Computed values

According to PBEsol, substitutional Si (site 1 of 2) in 4H hexagonal Ag (substituted fraction x = 1/36) has a density of states within about 0.4 eV of the Fermi energy of 0.274 states/eV per atom.
According to AM05, Ir5MnV4 (space group P4/mmm, no. 123) has a density of states within about 0.4 eV of the Fermi energy of 1.067 states/eV per atom and a spin polarization P close to the Fermi level of 3.51 %.
According to PBEsol, Au3Si2Sr (space group C2/m, no. 12) (remark: without LO-TO splitting) has a highest-frequency Γ mode without LO–TO splitting of 396 cm-1.
According to r2SCAN+rVV10, the Al6Ni(0001) surface (space group R-3, no. 148) (11.2 Å thick film) has a calculated energy gap of 0.0 eV.
At the HSE06 level, the PtTe(101) surface (space group P42/mmc, no. 131) (10.2 Å thick film) shows a calculated energy gap of 0.5 eV. Experimentally, bulk PtTe (R-3m) has a band gap of 0 eV (a metal, no gap).
According to EAM (force field), Al11Cu (space group C2/m, no. 12) has a V/N of 16 Å³ per atom.
At the HSE06 level, the Al2C2V3W(11-20) surface (space group P3m1, no. 156) (4.4 Å thick film) shows a calculated energy gap of 0.0 eV.
At the PET-OMAD-S (machine-learned potential) level, Ag4InSc5 (space group P4/mmm, no. 123) shows an elastic tensor component C44 of 51.94 GPa, a Hill-averaged Poisson ratio of 0.333, a longitudinal wave velocity of the polycrystalline aggregate of 4.357 km s⁻¹, a polycrystalline shear wave velocity of 2.182 km s⁻¹ and an elastic Debye temperature θ_D of 269.4 K.